Calculated properties

Q: What does the RPA on formation and cohesion (on r2SCAN's orbitals) give for D022-TiGa3 (remark: from hcp Ti)?
A: The formation energy by the RPA is -0.39 eV per atom.

Q: What does the RPA on formation and cohesion (on r2SCAN's orbitals) give for rhombohedral Mg2Ni9Ga8 (space group R-3m, No. 166)?
A: The formation energy by the RPA is -0.39 eV per atom and the cohesive energy by the RPA is 3.70 eV per atom.

Task: estimate the the RPA on formation and cohesion (on r2SCAN's orbitals) result for rhombohedral Sn2S3 (space group R-3m, No. 166) (remark: from white Sn).
Answer: formation energy by the RPA -0.43 eV per atom
Experimentally, Sn2S3 (Pnma) has a formation enthalpy of -0.527 eV per atom (at 298 K, by Knudsen effusion).

Task: estimate the the RPA on formation and cohesion (on r2SCAN's orbitals) result for tetragonal LiAg4 (space group I4/m, No. 87).
Answer: formation energy by the RPA -0.09 eV per atom and cohesive energy by the RPA 2.57 eV per atom

Q: What does the RPA on formation and cohesion (on r2SCAN's orbitals) give for SrB3C3 (space group Pm-3n)?
A: The formation energy by the RPA is -0.02 eV per atom and the cohesive energy by the RPA is 5.68 eV per atom.

Task: estimate the the RPA on formation and cohesion (on r2SCAN's orbitals) result for tetragonal Mg2Hg (space group P4/nmm, No. 129).
Answer: formation energy by the RPA -0.15 eV per atom and cohesive energy by the RPA 1.20 eV per atom
Measurements on Mg2Hg (phase not stated) find a formation enthalpy of -79.9 kJ/mol (298 K, Knudsen effusion mass spectrometry).

Q: What does the RPA on formation and cohesion (on r2SCAN's orbitals) give for hexagonal V3MoN4 (space group P-6m2, No. 187)?
A: The formation energy by the RPA is -0.99 eV per atom.

Task: estimate the the RPA on formation and cohesion (on r2SCAN's orbitals) result for nickeline (NiAs) (space group P63/mmc) (remark: from grey As).
Answer: formation energy by the RPA -0.26 eV per atom
In the lab, it shows a formation enthalpy of -72 kJ/mol, or -0.373 eV/atom (hexagonal, 298 K).